crystal; space group; system; functional; remark; result; measured
FeSi-type RuGe; -; -; HSE06; -; "theoretical widest gap in the density of states around E_F 0.643 eV; theoretical occupied-unoccupied gap 0.643 eV"; band gap 0.15 eV (B20 cubic, ceramic, electrical resistivity)
arsenic triselenide; C2/m; neutral Se vacancy (site 2 of 3), 30-atom supercell; PBE0@PBE; doubtful: the cell's symmetry or starting geometry may have kept it from a lower structure; "theoretical widest gap in the density of states around E_F 1.613 eV; theoretical occupied-unoccupied gap 1.613 eV"; undoped As2Se3 (amorphous): optical gap 1.7 eV (optical absorption edge)
Pb8Se3Te5; Pmm2; neutral Te vacancy (site 1 of 3), 32-atom supercell; HSE06; -; "theoretical widest gap in the density of states around E_F 0.336 eV; theoretical occupied-unoccupied gap 0.202 eV"; -
Zn2CdMg3S6; Cm; Al dopant on a Mg site (site 1 of 3), 1/9 substitution; PBEsol; -; "theoretical widest gap in the density of states around E_F 2.010 eV; theoretical occupied-unoccupied gap 0.000 eV"; -
AlSc5N6; P-3m1; neutral N vacancy (site 3 of 3), 48-atom supercell; HSE06; doubtful; theoretical widest gap in the density of states around E_F 0.571 eV; -
bismuth orthosilicate; I-43d; Mg dopant on a Si site, 1/6 substitution; DD-PBE0; -; "theoretical widest gap in the density of states around E_F 4.429 eV; theoretical occupied-unoccupied gap 0.947 eV; total spin moment per cell 2 μB; highest spin moment of any atom 0.157 μB"; undoped Bi4Si3O12 (I-43d): optical gap 4.35 eV (single crystal, transmission cut-off wavelength)
Mg3CdSn2O8; C2/m; In substituting for Sn, 1 in 4; HISS; -; "theoretical widest gap in the density of states around E_F 2.805 eV; theoretical occupied-unoccupied gap 0.994 eV; total spin moment per cell 1 μB; highest spin moment of any atom 0.256 μB"; -
ilmenite cadmium metastannate; -; In dopant on a Cd site, 1/8 substitution; r2SCAN; -; "theoretical widest gap in the density of states around E_F 1.596 eV; theoretical occupied-unoccupied gap 0.000 eV"; undoped CdSnO3 (ilmenite, R-3): band gap 3.07 eV